Computed values

Calculations on ZnSb2O6 (P42/mnm) with SevenNet-0 (machine-learned potential) yield an average volume per atom of 11.8 A^3/atom. As measured, it has a volume of 11.19 Å³/atom (diffraction).
Calculations on AlB5N6 (P-62m) with GFN1-xTB (tight binding) yield an average volume per atom of 10.2 A^3/atom.
With HSE06@PBE, we obtain for a thin (110)-oriented layer of boron phosphide (about 10 Å thick, with As for the outermost P) a calculated lowest direct bandgap of 2.457 eV.
Calculations on the (10-10) surface of w-BN (P63mc) (11.1 Å film) with DFT-PBE yield an ionization energy of 6.42 eV.
With DFT-PBE, we obtain for the neutral tin vacancy in zinc tin phosphide (P-4m2, #115) (32-atom cell, from the pure elements) a ΔEf of 4.41 eV.
Calculations on an anatase-type zirconium dioxide(001) slab (10.8 Å film) with DFT (LDA) yield a CBM depth below vacuum of 3.32 eV. Measurements on ZrO2 (phase not stated) find an electron affinity of 2.4 eV.
Calculations on the (100) surface of ZrGa3 (I4/mmm) (5.9 Å film) with DFT-PBE yield an electronic density of states near the Fermi level (within about 0.2 eV) of 0.686 states/eV per atom.
Calculations on Ta2VC3 (P-3m1, #164) with MACE-MPA-0 (machine-learned potential) yield a softest optical mode frequency at q = 0 (negative if unstable) of 95.66 1/cm.
With DFT-r2SCAN, we obtain for a MgZn2-type ZrRe2(10-10) slab (4.6 Å film) (remark: doubtful: it includes the strain energy of another functional's geometry) a surface energy per unit area of 3.08 J/m^2.
With DFT-PBEsol, we obtain for a neutral C-on-N antisite in TiW2CN2 (P-6m2) (24-atom cell) an electronic density of states near the Fermi level (within about 0.4 eV) of 0.295 states/eV per atom.
Calculations on a TaMoN(100) slab (P4/nmm, #129) (7.7 Å film) with DFT-PBEsol yield an electronic density of states near the Fermi level (within about 0.2 eV) of 0.670 states/eV per atom.
With DFT-PBEsol, we obtain for a HfTa2C3(001) slab (Cmcm, #63) (9.0 Å film) a mean nearest-neighbour distance of 2.159 angstrom, a slab thickness d between the centres of the outermost atoms of 6.835 angstrom and a shortest nearest-neighbor distance of 2.053 angstrom.
With DFT-PBEsol, we obtain for selenium on the bromine site in Mg3F2Br4 (I4/mmm, #139) (1 in 16) an a-axis lattice constant of 7.726 angstrom, a lattice parameter c of 7.533 angstrom, an average distance from the impurity site to the 3 nearest atoms of 2.679 angstrom and an atomic volume change ΔΩ/Ω0 of -0.097 %.
With DFT-PBEsol, we obtain for TiAu4 (I4/m, #87) an a-axis lattice constant of 6.465 angstrom, a lattice parameter c of 3.943 angstrom, a density of 16.84 g/cc, a mean nearest-neighbour distance of 2.787 angstrom and a shortest nearest-neighbor distance of 2.778 angstrom. In the lab, it shows a = 6.46, c = 3.976 Å (X-ray diffraction).
Calculations on mercury on the aluminum site (site 4 of 4) in GaAl2N3 (Cm, #8) (1 in 12) with DFT-PBEsol yield an energy of substitution of 7.09 eV.
With DFT (LDA), we obtain for β-Si3N4 (P63/m) (remark: doubtful: it includes the strain energy of another functional's geometry) a formation energy from the elements of -1.46 eV per atom. In the lab, it shows a formation enthalpy of -828 kJ/mol (powder, 298.15 K, fluorine combustion calorimetry).